Simulation summary

## AgCuPdSn in Pm
SevenNet-0 (machine-learned potential) results
min. optical phonon freq. at Γ (imag. as negative): 46.87 cm⁻¹

## sulvanite-type Cu$_3$TaSe$_4$
LDA+U results
hole effective mass m$_h$* harmonically averaged over directions: 0.545 m0

## TiWCP in R3m
PBE results
DOS near E$_F$ (about ±0.2 eV): 0.519 states/eV per atom
Fermi velocity averaged over the Fermi surface: 3.938 10⁵ m/s

## LaScO$_3$ in P3m1
r²SCAN+rVV10 results
remark: doubtful: it includes the strain energy of another functional's geometry
E$_{form}$: -3.71 eV atom⁻¹

## β-MgPd$_3$ in Pm$\bar{3}$m
r2SCAN results
cell volume per atom: 15.2 A^3/atom

## Al$_3$As$_2$Sb in P3m1, +1% (10$\bar{1}$0) biaxial strain
PBEsol results
min. optical phonon freq. at Γ (imag. as negative): 51.35 cm⁻¹

## YAuAs2 in P4/nmm
SevenNet-0 (machine-learned potential) results
E$_{form}$: -0.74 eV atom⁻¹

## Fe in Fm$\bar{3}$m
PBE results
remark: doubtful
C$_{44}$: 240.6 GPa
Poisson's ratio (Hill): 0.250
isotropic aggregate V$_P$: 7.539 km s⁻¹
aggregate shear-wave velocity V$_S$: 4.354 km s⁻¹
Debye temperature derived from elastic moduli: 662.9 K
experiment: Fe (Im-3m): Poisson's ratio 0.291 (isotropic-solid value), longitudinal speed of sound 5950 m/s (293 K), transverse speed of sound 3224 m/s (293 K, soft iron), Debye temperature 472 K (single crystal, from elastic constants, from low-temperature single-crystal elastic constants)